DFT results

| formula | symmetry | case | functional | result | experiment |
|---|---|---|---|---|---|
| SnGeBi4Te8 | - | sheet, +3% uniaxial strain in its plane, at right angles to a shortest lattice vector | LDA | electron affinity 4.8 eV | - |
| CdSO4 (cadmium sulphate) | Cmcm, no. 63 | - | PBEsol | volume 13 Å³ per atom | CdSO4 (Pmn21): volume = 12.12 Å³/atom (diffraction) |
| ordered Mg0.375Zn0.625O | Pm, no. 6 | Pm chemical order, 42% hetero-pairs | SevenNet-l3i5 (machine-learned potential) | energy relative to the Pm order with 46% unlike pairs 0.986 meV/atom | - |
| La2ScRuO6 | Fm-3m | - | rSCAN | magnetic moment 0.1 μB per atom | - |